Calculated properties

crystal, space group, case, method, remark, result, experiment
Y-Pd-Ni-Al compound Y₂PdNiAl₄, Amm2, -, PET-OMat-S (machine-learned potential), without LO-TO splitting, highest phonon wavenumber at q = 0 (without LO–TO splitting) 363 cm⁻¹, -
Sn₃TeSe₈, R-3m, -, optB88-vdW, -, density of states within about 0.4 eV of the Fermi energy 0.180 states/eV per atom, -
Nb-Ag-Co compound NbAgCo₄, F-43m, -, RPA@PBEsol, doubtful: it includes the strain energy of another functional's geometry, ΔHf 0.05 eV/atom, -
strontium bismuth oxide (Sr₂Bi₂O₇), Imma, -0.5% equibiaxial strain in (010), r2SCAN+D4, -, atomic volume 15.0 Å^3/atom, -
Mo-Ir-Cu compound MoIr₂Cu, I4/mmm, -, DFT (PBEsol), -, B0 311 GPa, -
YTiAu2Ge2, P3m1, -, MACE-MPA-0 (machine-learned potential), -, atomic volume 19.4 Å^3/atom, -
Al6As5Sb, Pmm2, -, GFN1-xTB (tight binding), without LO-TO splitting, highest phonon wavenumber at q = 0 (without LO–TO splitting) 372 cm⁻¹, -
ordered Ge₀.₅Si₂.₅C, Pmm2, +2.4% strain applied along the [100] axis, r2SCAN meta-GGA, -, lattice parameter along the a axis 3.459 Å; unit-cell edge length b 3.555 Å; unit cell dimension c 9.812 Å; calculated density 3.263 g/cc; mean nearest-neighbour distance 2.106 Å; shortest Si–neighbor distance in the first coordination shell 1.974 Å, -
WO₃ (tungstic oxide), P-42₁m, -, DFT (PBEsol), -, ΔHf -2.21 eV/atom, WO3 (P21/c): formation enthalpy -842.9 kJ/mol
corundum-type indium sulphide, -, -2% equibiaxial strain in (11-20), DFT-LDA, -, computed band gap Eg 0.36 eV, "unstrained In2S3 (beta, tetragonal, I41/amd): band gap 2.0 eV (single crystal, optical absorption)"
magnesium ruthenium arsenide (MgRuAs), P-62m, -, DFT (PBEsol), -, atomic volume 15.4 Å^3/atom, -
yttrium zirconium carbide (YZrC₂), P4/mmm, with the lattice vectors of YZrN₂, OFR2, -, density of states within about 0.2 eV of the Fermi energy 0.390 states/eV per atom; average band velocity magnitude at EF 6.637 10⁵ m/s, -